Within DFT-r2SCAN, the (112̄0) face of AgAuAl₂O₄ (P6̄m2) (7.2 Å thin film) is found to have an E_vac − E_VBM of 4.46 eV.
Within DFT-HSE06, CrCdO6I (P312) (remark: not the ground state) is found to have a magnetic moment of 0.33 μB per atom.
The (010) face of ScVO₄ (P2/c) (15.6 Å thin film) was studied in HISS, where its calculated electronic band gap equals 4.25 eV. Experimentally, bulk ScVO4 (I41/amd) has an optical gap of 3.49 eV (77 K, lowest band of the luminescence excitation spectrum).
The (100) face of Hf₃NbCN₂ (I4mm) (4.5 Å thin film) was studied in r2SCAN+SOC, where its WF equals 2.88 eV.
Within DFT-HSE06, Sn₂HgBi₂ (P1̄) is found to have a density of electronic states g(E) within roughly 0.2 eV on either side of the Fermi level of 0.413 states/eV per atom.
VTe₂ (P3̄m1) was studied in DFT-r2SCAN, where its density of electronic states g(E) within roughly 0.4 eV on either side of the Fermi level equals 0.722 states/eV per atom, its spin polarisation of the electronic states near the Fermi level equals 71.71 % and its maximum local spin moment equals 1.618 Bohr magnetons.
The (010) face of Pb₅SnTe₆ (C2/m) (13.6 Å thin film) was studied in DFT-PBEsol, where its electron affinity (EA) equals 3.98 eV.
A (100) film of Co3PtPd2 (about 11 Å thick (on the ordered crystal's own axes), with Ir for the outermost Pd) was studied in HISS, where its WF equals 4.87 eV.
Within vdW-DF3-opt2, a film, in (100) orientation, of PdCuGa (~8 Å thick) is found to have a density of electronic states g(E) within roughly 0.2 eV on either side of the Fermi level of 0.503 states/eV per atom.
Within DFT-PBEsol, the (112̄0) face of La₅NS₄ (R3̄m) (4.0 Å thin film) is found to have a surface energy γ of 1.05 J/m^2.
The (010) face of cation-ordered orthorhombic ZnTiN₂ (16.2 Å thin film) was studied in PET-OMAD-S (machine-learned potential), where its surface energy γ equals 1.74 J/m^2.
Within DFT-PBEsol, Ti substituting for Zr in MgSc2Zr (P4/mmm) (1 in 8) is found to have an energy of substitution of 0.30 eV.
The (100) surface of ZrIrP (Pnma) (16.2 Å film) was studied in DFT-HSE06, where its calculated electronic band gap equals 0.00 eV.
A 2D sheet of TaPdTe₂ (P2₁/c) (thickness 1 layer) was studied in r2SCAN+D3(BJ), where its density of electronic states g(E) within roughly 0.2 eV on either side of the Fermi level equals 0.437 states/eV per atom.
Within MS1, Cr on the Pd site (CrPd) in PdTe₂ (P3̄m1) (substitution level 1/9) is found to have a density of electronic states g(E) within roughly 0.4 eV on either side of the Fermi level of 0.433 states/eV per atom, a spin polarisation of the electronic states near the Fermi level of 2.27 %, a total magnetic moment per cell of 3.023 Bohr magnetons and a maximum local spin moment of 3.053 Bohr magnetons.
Within r2SCAN+D3(BJ)-ATM, Pd on the Cu site (PdCu) in a sheet of Cu₂SnCl₆ (substitution level 1/8) is found to have a total magnetic moment per cell of 1.071 Bohr magnetons and a maximum local spin moment of 0.796 Bohr magnetons.
Within DFT-PBEsol, the (101) face of Cs₂SeF₄Cl₂ (I4/m) (11.6 Å thin film) is found to have an electron affinity (EA) of 2.94 eV.
Within DFT-PBEsol, the (100) face of Sc₂Ru₃Al (Cmmm) (4.3 Å thin film) is found to have a surface energy γ of 2.18 J/m^2.
A neutral native In interstitial (Inᵢ) in CuIn₂Bi₂ (C2/c) (30-atom simulation cell) was studied in optB88-vdW, where its density of electronic states g(E) within roughly 0.4 eV on either side of the Fermi level equals 0.411 states/eV per atom.
Within PET-MAD-S 1.6 (machine-learned potential), Ca₂Cu₃Ga (P6₃/mmc) is found to have a G_Hill of 27.35 GPa, an E_VRH of 71.58 GPa, an elastic stiffness c11 of 95.54 GPa, an elastic stiffness c12 of 41.96 GPa, an elastic stiffness c13 of 41.24 GPa and an elastic stiffness c33 of 125.3 GPa.
Within DFT-PBEsol, the (112̄0) face of TaNb₂WC₄ (R3m) (4.7 Å thin film) is found to have a density of electronic states g(E) within roughly 0.2 eV on either side of the Fermi level of 0.576 states/eV per atom.
Within DFT-HSE06, Li on the Cu site (LiCu) in L12 AuCu₃ (substitution level 1/24) is found to have an energy of substitution of -0.56 eV.
Within DFT-r2SCAN, the (112̄0) face of MgCdSTe (R3m) (6.5 Å thin film) is found to have a surface energy γ of 0.37 J/m^2.
Ca₂Pb₄TeSe₃S₂ (Pmm2) was studied in DFT-r2SCAN, where its lowest photon energy hν with α ≥ 10 μm⁻¹ equals 2.005 eV, its R(589 nm) equals 38.00 %, its refractive index at 589 nm equals 4.128, its optical extinction coefficient at a wavelength of 589 nm equals 0.580, its refractive index at 193 nm equals 1.138 and its optical extinction coefficient at a wavelength of 193 nm equals 2.054.